DFT results

Crystal & Space group & Case & Method & Volume [Å³ per atom] & measured \\
\hline
GeIn4STe6 & P-3m1, trigonal & - & r2SCAN+rVV10 & 29 & - \\
Cu3GeO4 & I-42m, tetragonal & - & r2SCAN+rVV10 & 12 & - \\
SrBr2 & R-3m, rhombohedral & - & HSE06+D3 & 38 & SrBr2 (P4/n): volume = 32.22 Å³/atom (diffraction) \\
In2YAs3 & I4/mmm, tetragonal & - & DFT-r2SCAN & 24 & - \\
Ti3Co2Ge4 & C2/m, monoclinic & - & PET-OMat-S (machine-learned potential) & 15 & - \\
AlCr6P & Pm-3, cubic & - & r2SCAN+rVV10 & 11 & - \\
GaAlIn3P2As3 & Pm, monoclinic & - & DFT-r2SCAN & 25 & - \\
Ir2VTa3 & Fmm2, orthorhombic & - & HISS & 17 & - \\
Fe3Cr & P4/mmm, tetragonal & - & MEAM (force field) & 12 & - \\
Sn3CoMn2 & Cmmm, orthorhombic & - & DFT-PBEsol & 17 & - \\
C8H5BrN4 & P-1, triclinic & 3 GPa & vdW-DF3-opt2 & 10 & - \\
In4NP2As & Pmm2, orthorhombic & - & mBEEF & 24 & - \\
CdHf2Mo & P4/mmm & - & vdW-DF-C09 & 19 & - \\
Ti4O5 & I4/m & +2% biaxial strain in the (001) plane & HSE12s & 10 & - \\
C26H26S2 & P-1, triclinic & 1 GPa & HSE06+D3(BJ) & 8 & C26H26S2 (P-1) at ambient pressure: volume = 9.44 Å³/atom (120 K, diffraction) \\
Al4Ga3PdCa2 & P-4m2, tetragonal & - & DFT-HSE06 & 20 & - \\
BiCaLi & P63/mmc, hexagonal & - & DFT (LDA) & 24 & - \\
CuY3Mg3Si2 & P-62m, hexagonal & - & DFT-PBEsol & 21 & - \\
HgMgS2 & P3m1, trigonal & - & rSCAN & 24 & - \\
Hg3Zn3S4Se2 & P3m1 & -1.5% uniaxial strain along [11-20] & PET-OMat-S+D3(BJ) (machine-learned potential) & 24 & - \\
C6H5NO3 & P21/m, monoclinic & - & r2SCAN+D3(BJ)-ATM & 10 & volume = 9.91 Å³/atom (125 K, diffraction) \\
Ni2HfSi2 & I4/mmm, tetragonal & under uniaxial strain of +0.5% in the [110] direction & PET-OMAD-S (machine-learned potential) & 13 & - \\
rock-salt SnS & Fm-3m, cubic & - & revTPSS & 24 & volume = 24.39 Å³/atom (diffraction) \\
Hf2Ge & I4/mcm & +3% uniaxial strain along [110] & MACE-MPA-0 (machine-learned potential) & 20 & - \\